Q: What does PBEsol+DMFT give for zinc blende cobalt mononitride?
A: The largest lasting moment of a d shell in the paramagnet is 0.293 μB, the largest instantaneous moment of a d shell is 1.639 μB and the mass enhancement of the quasiparticles is 1.458.

Task: estimate the PET-MAD-S 1.6 (machine-learned potential) result for Sc₃As₂S (space group Immm, orthorhombic) ((100)-plane biaxial strain: -3%, cell clamped out of plane) (remark: without LO-TO splitting).
Answer: top optical phonon 312 cm-1

Task: estimate the PET-OMAD-S (machine-learned potential) result for wakefieldite (yttrium orthovanadate).
Answer: volume 13.1 Å³/atom
When it is measured, the volume is 13.28 Å³/atom (diffraction).

Task: estimate the vdW-DF-cx result for Ti₂CuAg₃ (space group P6̄m2, hexagonal) (-1.5% equibiaxial strain in (112̄0)).
Answer: density of states within about 0.2 eV of the Fermi level 0.736 states/eV per atom, energy relative to the unstrained cell 5.124 meV/atom and mean in-plane stress, positive in tension -3.952 GPa

Task: estimate the r2SCAN result for MoBiAs (space group Cmc2₁, orthorhombic).
Answer: energy of formation 0.22 eV/atom

Q: What does r2SCAN give for TaCoPtZn (space group I4̄m2, tetragonal)?
A: The density is 14.90 g/cm³, the mean distance to the nearest neighbour is 2.677 Å, the lattice constant a is 3.896 Å, the lattice constant c is 7.347 Å and the mean distance from the Co site to its 12 nearest neighbours is 2.703 Å.

Task: estimate the PET-OMat-S+D3(BJ) (machine-learned potential) result for ScInS₃ (space group P2₁/m, monoclinic).
Answer: volume 23.5 Å³/atom

Task: estimate the PBEsol result for ordered Si₀.₅Ge₀.₅ (space group Fmmm, orthorhombic) (-0.5% equibiaxial strain in (001)).
Answer: energy relative to the unstrained cell 0.471 meV/atom and mean in-plane stress, positive in tension -0.648 GPa